Compound & Symmetry & System & Functional & Remark & Result & observed \\
\hline
LaNi4Ge2(101) surface & I4/mcm, No. 140 & 13.1 Å film & r2SCAN & - & surface energy γ 1.47 J m⁻² & - \\
KC2N2I & C2/m, No. 12 & neutral missing N atom, 24-atom cell, from the pure elements & PBEsol & - & formation energy 4.64 eV & - \\
PtNi3Si2 & P4mm & neutral Ni vacancy (13-fold site), 24-atom cell & MS2 & - & average DOS within approximately ±0.4 eV of the Fermi level 0.272 states/eV per atom & - \\
Ir5Pt & Cmmm & (100) surface, 5.8 Å film & vdW-DF-cx & - & average DOS within approximately ±0.2 eV of the Fermi level 1.373 states/eV per atom & - \\
Zr3S5Te & P31m, No. 157 & atomically thin sheet, 2 layers & LDA & - & computed energy gap 0.68 eV & - \\
Nb8W2Mo(001) surface & C2/m, No. 12 & 12.2 Å film & PBEsol & - & surface energy γ 3.06 J m⁻² & - \\
In4Al3P4As3 & P1, No. 1 & neutral P antisite on the Al site (next to 4 P), 28-atom cell, from the pure elements & HSE06 & - & formation energy 3.36 eV & - \\
Au4Cu2LiZn2 & C2/m, No. 12 & - & r²SCAN+SOC & - & average DOS within approximately ±0.4 eV of the Fermi level 0.256 states/eV per atom; ΔE_mix vs. C2/m Au4Cu2Zn3 and C2/m Au4Cu2Li3 -9.343 meV per atom & - \\
LaCuO3 & P21/c & - & HISS & - & computed smallest direct gap 3.443 eV; hole eff. mass (directional harmonic avg.) 1.930 m_e & - \\
RuWO5 & Pmma & neutral F interstitial, 28-atom cell & WC & - & average DOS within approximately ±0.4 eV of the Fermi level 0.217 states/eV per atom & - \\
LaAuAl5Ga & P4mm, No. 99 & - & r2SCAN & - & computed energy gap 0.00 eV & - \\
CsBe2I5 & C2, No. 5 & - & HSE06 & - & computed width of the largest electronic gap close to E_F 4.889 eV; computed gap between the highest occupied and lowest unoccupied levels 4.889 eV & - \\
ZrCu3 & P63/mmc & (0001) surface, 4.2 Å film & r2SCAN & - & surface energy γ 1.81 J m⁻² & - \\
Ta2PdS6 & C2/m, No. 12 & - & rVV10 & - & cell volume per atom 20.0 Å3/atom & volume = 19.25 Å³/atom (diffraction) \\
PdNi2Zn3(110) surface & P4/mmm, No. 123 & 3.9 Å film & GAM & - & computed energy gap 0.00 eV & - \\
ZrTeS2 & Pm, No. 6 & - & LAK & - & average DOS within approximately ±0.4 eV of the Fermi level 0.133 states/eV per atom & - \\
ScIn4N5 & Cm, No. 8 & neutral N self-interstitial, 30-atom cell & r2SCAN & - & maximum host-atom displacement 0.624 Å & - \\
6H-BaRuO3 & P63/mmc, No. 194 & - & optB86b-vdW & - & average DOS within approximately ±0.4 eV of the Fermi level 0.671 states/eV per atom & - \\
NiTi & P21/m & (001) surface, 18.6 Å film & r2SCAN & - & surface energy γ 1.87 J m⁻² & - \\
SnGe2Se2Te & Cmc21, No. 36 & - & HSE06 & - & cell volume per atom 28.6 Å3/atom & - \\
NdCuGa3 & I4mm, No. 107 & - & PBEsol & - & cell volume per atom 18.1 Å3/atom & volume = 18.29 Å³/atom (200 K, diffraction) \\
YNbO4(010) surface & P2/c, No. 13 & 5.4 Å film & BLYP & doubtful: it includes the strain energy of another functional's geometry & surface energy γ 1.05 J m⁻² & - \\
AgIn8 & I4/mmm & (100) surface, 19.6 Å film & r²SCAN+rVV10 & doubtful: it includes the strain energy of another functional's geometry & surface energy γ 0.56 J m⁻² & - \\
BiTeS(110) surface & C2/m, No. 12 & 12.3 Å film & PBEsol & - & surface energy γ 0.32 J m⁻² & - \\